[r2SCAN] ordered In0.875Ga0.125Sb in No. 115: unit-cell parameter a = 4.602 Å, cell length c = 26.02 Å, mass density = 5.565 g/cm^3, ⟨d_NN⟩ = 2.811 Å, distance from gallium to the closest atom in its first coordination shell = 2.718 Å, maximum first-shell Ga–neighbour separation r_max = 2.718 Å
[PET-OMat-S (machine-learned potential)] vanadium manganese carbide (V2Mn2C3) in No. 12: polycrystalline shear modulus in the Voigt-Reuss-Hill approximation = 118.4 GPa, Young's modulus E in the Hill approximation = 295.1 GPa, Poisson's ratio (Voigt–Reuss–Hill average) = 0.246, polycrystalline longitudinal sound velocity = 7.666 km s⁻¹, transverse sound velocity v_t of the polycrystalline aggregate = 4.448 km s⁻¹, Debye temperature derived from elastic moduli = 686.2 K
[PBEsol] intermetallic CaCrRh2 in No. 123, at 9 GPa: unit-cell parameter a = 2.889 Å, cell length c = 7.141 Å, mass density = 8.298 g/cm^3, ⟨d_NN⟩ = 2.603 Å, distance from chromium to the closest atom in its first coordination shell = 2.507 Å, maximum first-shell Cr–neighbour separation r_max = 2.507 Å
[WC] rock-salt CdS in Fm-3m, at 5 GPa: average volume per atom = 18.7 Å³ per atom [lab value: CdS (F-43m) at ambient pressure: volume = 24.81 Å³/atom (diffraction)]
[r2SCAN] SnGePb4 in Cm, at 4 GPa: unit-cell parameter a = 15.24 Å, unit-cell edge length b = 4.547 Å, cell length c = 6.519 Å, mass density = 8.297 g/cm^3, ⟨d_NN⟩ = 2.706 Å, distance from lead to the closest atom in its first coordination shell = 2.668 Å
[r2SCAN+rVV10] Mo3Se2S2Te2 in No. 8: unit-cell parameter a = 13.41 Å, unit-cell edge length b = 3.340 Å, cell length c = 10.19 Å, mass density = 6.616 g/cm^3, ⟨d_NN⟩ = 2.505 Å, conventional unit cell angle β = 122.7 deg
[LDA] Sn2Ta2Se7Te in Pm (remark: doubtful: it includes the strain energy of another functional's geometry): formation energy from the elements = -0.44 eV atom⁻¹
[HISS+SOC] intermetallic Ru2CoNiAl4 in No. 99: average volume per atom = 12.2 Å³ per atom
[HSE06] strontium silver zinc antimonide (Sr3Ag2Zn2Sb4) in No. 164, under +6.75% shear between [1-100] and [0001]: DOS near E_F (about ±0.4 eV) = 0.030 states/eV per atom
[LC-ωPBE] lead tin sulfide (Pb5SnS6) in No. 12: calculated minimum direct band gap = 4.535 eV
[HSEsol] intermetallic ScAg5 in No. 12, (010) in-plane biaxial strain of +2%: DOS near E_F (about ±0.2 eV) = 0.388 states/eV per atom, average of the two in-plane principal stresses (tension taken as positive) = 1.016 GPa
[mTASK] gold indium sulfide (AuInS2) in No. 33: strong optical absorption onset E_onset at 10 μm⁻¹ = 3.346 eV, reflectance (589 nm) = 18.64 %, index of refraction at 589 nm = 2.520, extinction coefficient κ (λ = 589 nm) = 0.000, index of refraction at 193 nm = 2.354, extinction coefficient κ (λ = 193 nm) = 1.177
[LDA] YAgSi in P-62m: DOS near E_F (about ±0.2 eV) = 0.165 states/eV per atom
[r2SCAN] CrFe2Ni9 in P4/mmm: formation energy from the elements = -0.08 eV atom⁻¹
[rVV10] C2N2S in Cmce: average volume per atom = 19.0 Å³ per atom [lab value: C2N2S (Pbca): volume = 18.88 Å³/atom (diffraction)]
[BLYP] Cu2ZnSnO4 in P-1, P-1 order (remark: doubtful): harmonic average of the effective mass of holes over crystal directions = 1.629 m₀